Simulation summary

formula	space group	theory	mean atomic volume [Å³ per atom]	experiment
intermetallic EuAg3Au2	Cmmm	MACE-MPA-0 (machine-learned potential)	21.8	-
15R-SZn	-	PET-OMAD-S (machine-learned potential)	19.2	volume 19.85 Å³/atom (15-layer polytype, diffraction)
Ge2HgMg3Se8	C2	optB88-vdW	27.3	-
BaSr3BiSb	Imm2	SevenNet-0 (machine-learned potential)	40.6	-